{"formula": "VWS4", "sg": "No. 187", "xc": "PBE", "D(E) averaged from about 0.2 eV below to about 0.2 eV above E_F [states/eV per atom]": 0.263, "spin polarisation of the electronic states near the Fermi level [%]": -43.72, "largest atomic spin magnetic moment [μB]": 0.936}
{"formula": "ZrS2", "sg": "Fm-3m", "xc": "PBEsol", "remark": "doubtful", "D(E) averaged from about 0.2 eV below to about 0.2 eV above E_F [states/eV per atom]": 0.216}
{"formula": "Nb2W3", "sg": "No. 69", "xc": "r²SCAN", "D(E) averaged from about 0.2 eV below to about 0.2 eV above E_F [states/eV per atom]": 0.488}
{"formula": "Mn2Ni4InGa", "sg": "No. 166", "case": "-1.2% uniaxial strain along [1-100]", "xc": "r²SCAN", "D(E) averaged from about 0.2 eV below to about 0.2 eV above E_F [states/eV per atom]": 0.626, "spin polarisation of the electronic states near the Fermi level [%]": -43.25, "largest atomic spin magnetic moment [μB]": 3.750}
{"formula": "MgLa2BiO6", "sg": "R-3", "case": "at 8 GPa", "xc": "PW91", "D(E) averaged from about 0.2 eV below to about 0.2 eV above E_F [states/eV per atom]": 0.437}
{"formula": "MnCoPt3Ni3", "sg": "No. 115", "case": "-2.25% biaxial strain in the (001) plane, other dimensions held", "xc": "WC", "D(E) averaged from about 0.2 eV below to about 0.2 eV above E_F [states/eV per atom]": 1.299, "largest atomic spin magnetic moment [μB]": 2.849}
{"formula": "In2Al2N3P", "sg": "No. 25", "case": "+1.5% biaxial strain in the (001) plane", "xc": "PBEsol", "D(E) averaged from about 0.2 eV below to about 0.2 eV above E_F [states/eV per atom]": 0.076, "energy relative to the unstrained structure [meV/atom]": 2.748, "half-trace of the in-plane stress tensor (compression negative) [GPa]": 2.029}
{"formula": "GaBBi2", "sg": "No. 156", "case": "+1.6% biaxial strain in the (0001) plane", "xc": "PBEsol+D3(BJ)", "D(E) averaged from about 0.2 eV below to about 0.2 eV above E_F [states/eV per atom]": 0.219}
{"formula": "Mn2SeTe", "sg": "No. 156", "xc": "LDA", "remark": "not the ground state; doubtful", "D(E) averaged from about 0.2 eV below to about 0.2 eV above E_F [states/eV per atom]": 0.486, "spin polarisation of the electronic states near the Fermi level [%]": -47.33}
{"formula": "TaWMo", "sg": "No. 42", "case": "+1.6% biaxial strain in the (001) plane", "xc": "PBEsol", "D(E) averaged from about 0.2 eV below to about 0.2 eV above E_F [states/eV per atom]": 0.474, "average Fermi velocity [10⁵ m/s]": 7.618}
{"formula": "HfNbCrN3", "sg": "No. 156", "case": "+2% uniaxial strain along [0001], other dimensions held", "xc": "PBEsol", "D(E) averaged from about 0.2 eV below to about 0.2 eV above E_F [states/eV per atom]": 0.351, "spin polarisation of the electronic states near the Fermi level [%]": -5.43, "largest atomic spin magnetic moment [μB]": 1.991, "energy relative to the unstrained structure [meV/atom]": 4.772, "longitudinal stress in uniaxial tension (+) or compression (−) [GPa]": 7.932}
{"formula": "LuVO3", "sg": "No. 74", "xc": "PBEsol", "D(E) averaged from about 0.2 eV below to about 0.2 eV above E_F [states/eV per atom]": 0.536, "spin polarisation of the electronic states near the Fermi level [%]": 99.38, "largest atomic spin magnetic moment [μB]": 1.729, "measured": "LuVO3 (Pnma): ordered moment 1.2 μB (single crystal, for V, single-crystal neutron diffraction and spherical neutron polarimetry)"}
{"formula": "Nb2CS", "sg": "No. 26", "case": "at 4.5 GPa", "xc": "r²SCAN", "D(E) averaged from about 0.2 eV below to about 0.2 eV above E_F [states/eV per atom]": 0.211}
{"formula": "LiTl3Ga3Bi", "sg": "P4mm", "case": "+3.6% shear strain between [110] and [001]", "xc": "revPBE+D3(BJ)", "D(E) averaged from about 0.2 eV below to about 0.2 eV above E_F [states/eV per atom]": 0.261}
{"formula": "K2NaWF6", "sg": "No. 225", "xc": "PW91", "D(E) averaged from about 0.2 eV below to about 0.2 eV above E_F [states/eV per atom]": 1.641}
{"formula": "HfZrVN3", "sg": "No. 156", "case": "-1.6% biaxial strain in the (0001) plane", "xc": "r²SCAN", "remark": "doubtful", "D(E) averaged from about 0.2 eV below to about 0.2 eV above E_F [states/eV per atom]": 0.473, "energy relative to the unstrained structure [meV/atom]": 7.535, "half-trace of the in-plane stress tensor (compression negative) [GPa]": -7.163}
{"formula": "CoCu3", "sg": "No. 65", "xc": "PBEsol", "D(E) averaged from about 0.2 eV below to about 0.2 eV above E_F [states/eV per atom]": 0.691, "average Fermi velocity [10⁵ m/s]": 3.395, "spin polarisation of the electronic states near the Fermi level [%]": -49.10, "largest atomic spin magnetic moment [μB]": 1.342}
{"formula": "LaRh2As2", "sg": "No. 129", "case": "+1.5% biaxial strain in the (001) plane, other dimensions held", "xc": "PBE", "D(E) averaged from about 0.2 eV below to about 0.2 eV above E_F [states/eV per atom]": 0.766, "energy relative to the unstrained structure [meV/atom]": 7.220, "half-trace of the in-plane stress tensor (compression negative) [GPa]": 3.837}
{"formula": "Ni3Cu3Al2", "sg": "No. 115", "case": "-1% biaxial strain in the (110) plane", "xc": "PBE", "D(E) averaged from about 0.2 eV below to about 0.2 eV above E_F [states/eV per atom]": 0.337}
{"formula": "Al4NPSb2", "sg": "No. 160", "xc": "r²SCAN", "D(E) averaged from about 0.2 eV below to about 0.2 eV above E_F [states/eV per atom]": 0.092}
{"formula": "TiTaNbRu3", "sg": "No. 38", "case": "-1.2% biaxial strain in the (010) plane", "xc": "LDA", "D(E) averaged from about 0.2 eV below to about 0.2 eV above E_F [states/eV per atom]": 0.808}
{"formula": "Lu2Ni2In", "sg": "No. 127", "xc": "r²SCAN", "D(E) averaged from about 0.2 eV below to about 0.2 eV above E_F [states/eV per atom]": 0.530}
{"formula": "CSi7", "sg": "No. 160", "xc": "PBE", "D(E) averaged from about 0.2 eV below to about 0.2 eV above E_F [states/eV per atom]": 0.070}
{"formula": "TiTaS3Te", "sg": "No. 156", "xc": "PBE+D3(BJ)", "D(E) averaged from about 0.2 eV below to about 0.2 eV above E_F [states/eV per atom]": 0.746}
{"formula": "Mg", "sg": "Im-3m", "xc": "r2SCAN+D3(BJ)", "D(E) averaged from about 0.2 eV below to about 0.2 eV above E_F [states/eV per atom]": 0.374, "average Fermi velocity [10⁵ m/s]": 11.14}
{"formula": "Ga2SSeTe", "case": "nanosheet", "xc": "LDA", "D(E) averaged from about 0.2 eV below to about 0.2 eV above E_F [states/eV per atom]": 0.256}
{"formula": "NaCl-type LuS", "xc": "PBE", "D(E) averaged from about 0.2 eV below to about 0.2 eV above E_F [states/eV per atom]": 0.423, "average Fermi velocity [10⁵ m/s]": 9.250}
{"formula": "SnSi3C2Ge2", "sg": "P3m1", "xc": "TPSS", "D(E) averaged from about 0.2 eV below to about 0.2 eV above E_F [states/eV per atom]": 0.203}
{"formula": "VPtNi", "sg": "No. 15", "case": "-1.2% biaxial strain in the (001) plane", "xc": "PBEsol", "D(E) averaged from about 0.2 eV below to about 0.2 eV above E_F [states/eV per atom]": 0.775, "energy relative to the unstrained structure [meV/atom]": 6.441, "half-trace of the in-plane stress tensor (compression negative) [GPa]": -6.780}
{"formula": "Pt4GeSi", "sg": "No. 12", "case": "at 6 GPa", "xc": "WC", "D(E) averaged from about 0.2 eV below to about 0.2 eV above E_F [states/eV per atom]": 0.246}
{"formula": "Ag2Cu3Se4", "sg": "No. 215", "case": "+1.6% biaxial strain in the (001) plane, other dimensions held", "xc": "PBEsol", "remark": "doubtful", "D(E) averaged from about 0.2 eV below to about 0.2 eV above E_F [states/eV per atom]": 0.762}
{"formula": "BaAl4", "sg": "No. 139", "case": "+4.5% biaxial strain in the (001) plane", "xc": "PBE+D3", "D(E) averaged from about 0.2 eV below to about 0.2 eV above E_F [states/eV per atom]": 0.335, "energy relative to the unstrained structure [meV/atom]": 23.91, "half-trace of the in-plane stress tensor (compression negative) [GPa]": 3.196}